Benchmark for Na5SiAs3 (P21/c)

Volume
- calculated, HSE06: 22.88 Å³/atom
- calculated, r2SCAN: 22.68 Å³/atom
- lab: 23.03 Å³/atom (diffraction)